Calculated properties

We ran PBEsol on Os2Ca2Ge2C [C2/m] and found that its average volume per atom is 17.8 Å³ per atom.
We ran rev-vdW-DF2 on Cu3Ru2 [I4/mmm] and found that its average volume per atom is 12.6 Å³ per atom.
We ran SevenNet-0 (machine-learned potential) on alpha-Ga2O3 [R-3c] (-3.6% biaxial strain in the (10-10) plane) and found that its average volume per atom is 9.7 Å³ per atom. As measured, unstrained Ga2O3 (C2/m) has a volume of 10.44 Å³/atom (273 K, diffraction).
When CuPt4Ta3 [Pmmm] is calculated with HISS, the average volume per atom is 15.4 Å³ per atom.
When strontium tetrasulfide [P2/m] is calculated with r2SCAN, the average volume per atom is 25.1 Å³ per atom.
We ran r2SCAN on ZrMo2O8 [Pmn21] (-0.8% biaxial strain in the (001) plane) and found that its average volume per atom is 17.9 Å³ per atom. Experiment gives unstrained ZrMo2O8 (Pmn21) a volume of 17.87 Å³/atom (diffraction).
We ran HSE06 on NiCu2SiO4 [P2/m] (-1.6% uniaxial strain along [001]) and found that its average volume per atom is 10.0 Å³ per atom.
When Mo5TiSi4 [P4/mmm] is calculated with HSEsol, the average volume per atom is 14.0 Å³ per atom.
We ran HSE06 on BiLiH6 [P312] and found that its average volume per atom is 10.8 Å³ per atom.
When bromellite (beryllium oxide) (-1.5% biaxial strain in the (11-20) plane) is calculated with Tersoff (force field), the average volume per atom is 7.2 Å³ per atom. As measured, unstrained BeO (P63mc) has a volume of 6.90 Å³/atom (diffraction).
We ran r2SCAN+rVV10 on AlCoIrTi [F-43m] (at 8 GPa) and found that its average volume per atom is 12.9 Å³ per atom.
We ran rev-vdW-DF2 on Hg2ZrHf [P4mm] and found that its average volume per atom is 21.7 Å³ per atom.
When ZrTiB2 [Amm2] is calculated with rev-vdW-DF2, the average volume per atom is 12.0 Å³ per atom.
When RhZn7 [Fm-3m] is calculated with OFR2, the average volume per atom is 13.5 Å³ per atom.
We ran LDA on hcp silver [P63/mmc] and found that its average volume per atom is 16.1 Å³ per atom. In the lab, it shows a volume of 17.81 Å³/atom (diffraction).
When RuTi2 [I4/mmm] is calculated with r2SCAN-L, the average volume per atom is 15.3 Å³ per atom.
When Ga5P2As3 [Cm] (at 6 GPa) is calculated with GFN1-xTB (tight binding), the average volume per atom is 21.5 Å³ per atom.
When RbMgTlF4 [I4mm] (+2.4% biaxial strain in the (001) plane) is calculated with r2SCAN, the average volume per atom is 16.8 Å³ per atom.
When Mg3RbCs2H9 [R-3m] (-1% uniaxial strain along [11-20]) is calculated with HSE06, the average volume per atom is 16.1 Å³ per atom.
We ran PET-OMAD-S+D3(BJ) (machine-learned potential) on Al2GaP3 [P3m1] (+3% uniaxial strain along [0001]) and found that its average volume per atom is 20.2 Å³ per atom.
We ran MACE-MPA-0 (machine-learned potential) on Zn3Ca2BaO3S3 [R3] and found that its average volume per atom is 19.0 Å³ per atom.
When CoAuS2 [R-3m] is calculated with PET-OMat-S+D3(BJ) (machine-learned potential), the average volume per atom is 16.4 Å³ per atom.
We ran r2SCAN on rocksalt calcium oxide [Fm-3m] (+3% uniaxial strain along [110]) and found that its average volume per atom is 14.1 Å³ per atom. As measured, unstrained CaO (Fm-3m) has a volume of 13.97 Å³/atom (293 K, diffraction).
When BaAgSO [Pmmm] is calculated with HSEsol, the average volume per atom is 21.3 Å³ per atom.
When 6H-silicon carbide [P63mc] (at 5 GPa) is calculated with GFN1-xTB (tight binding), the average volume per atom is 11.0 Å³ per atom. As measured, SiC (6-layer polytype, P63mc) at ambient pressure has a volume of 10.36 Å³/atom (diffraction).
We ran r2SCAN+D3(BJ) on Al2Ba2O5 [C2/m] and found that its average volume per atom is 14.0 Å³ per atom.
We ran r2SCAN+rVV10 on W2Mo2Se5Te3 [P3m1] and found that its average volume per atom is 22.4 Å³ per atom.
We ran HSE06 on indium antimonide [R-3m] and found that its average volume per atom is 27.9 Å³ per atom. As measured, InSb (F-43m) has a volume of 34.12 Å³/atom (diffraction).
We ran PBEsol on lithium metathiogermanate [Imm2] and found that its average volume per atom is 19.8 Å³ per atom.
We ran r2SCAN+D3(BJ) on GaIn5As2Sb4 [Cm] and found that its average volume per atom is 31.3 Å³ per atom.
We ran r2SCAN on Cs4H3F [I4/mmm] and found that its average volume per atom is 30.7 Å³ per atom.
When Pb3ZnSTe2Se [Pm] is calculated with LDA, the average volume per atom is 28.3 Å³ per atom.